DFT results

MgSc₂ZrO in P4/mmm | HISS | volume 18 Å3/atom
B₃P₂Sb in P3m1, under biaxial strain of +0.75% in the (0001) plane | revTPSS | volume 14 Å3/atom
ordered Zr₀.₅Ti₀.₅PdSi in P-4m2 | r2SCAN+D3(BJ) | volume 17 Å3/atom
KLuS2 in R-3m | SOGGA | volume 24 Å3/atom; vs experiment: volume = 24.61 Å³/atom (301 K, diffraction)
Ca₂LaTaO₆ in R-3 | r2SCAN | volume 14 Å3/atom
Sr₂SeH₂ in I4/mmm | PET-OMat-S (machine-learned potential) | volume 21 Å3/atom
CdRhNiIn in F-43m | r2SCAN+rVV10 | volume 15 Å3/atom
RbK₂H₂F in I4/mmm | rSCAN | volume 22 Å3/atom
As₂Se₃ (arsenic triselenide) in P-3m1, under biaxial strain of +2.4% in the (0001) plane | r2SCAN+D3(BJ) | volume 24 Å3/atom; vs experiment: unstrained As2Se3 (P21/c): volume = 25.93 Å³/atom (diffraction)
HfPtPdCu in I-4m2, under biaxial strain of +2.4% in the (001) plane | rMS-RPBEl | volume 16 Å3/atom
CaWS₄ in I4₁/a | r2SCAN+SOC | volume 24 Å3/atom
Cs₂AgRhH₆ in P-3m1 | HISS | volume 18 Å3/atom
Na₂Pd₃Se₄ in Fmmm | HSE06 | volume 23 Å3/atom
Na₂TeO₄ (sodium tellurate) in I-42m | r2SCAN+D3(BJ)-ATM | volume 18 Å3/atom; vs experiment: Na2TeO4 (Pbcn): volume = 13.22 Å³/atom (diffraction)
27R-silicon carbide, under biaxial strain of +1.6% in the (0001) plane | MACE-MPA-0+D3(BJ) (machine-learned potential) | volume 11 Å3/atom; vs experiment: unstrained SiC (27-layer polytype, R3m): volume = 10.34 Å³/atom (diffraction)
MgCu₂Se₂ in P-3m1 | LDA | volume 17 Å3/atom
AgTlS in P-6m2 | LDA | volume 22 Å3/atom
Zr₃CoNi₂Zn₃ in P-62m | BEEF-vdW | volume 16 Å3/atom
Pd₄Ag₃ in I4/mmm | HSE06 | volume 16 Å3/atom
Y3NiGa3Si2 in P-62m | r2SCAN | volume 19 Å3/atom
MgCd4Hg3Se8 in P3m1 | r2SCAN | volume 29 Å3/atom
InAl₂PAs₂ in I-4m2 | PBEsol | volume 24 Å3/atom
Pd in Cmcm | PBEsol | volume 15 Å3/atom; vs experiment: Pd (Fm-3m): volume = 14.71 Å³/atom (diffraction)
ordered ZnS₀.₂₅Se₀.₅Te₀.₂₅ in Pmm2 | LDA | volume 22 Å3/atom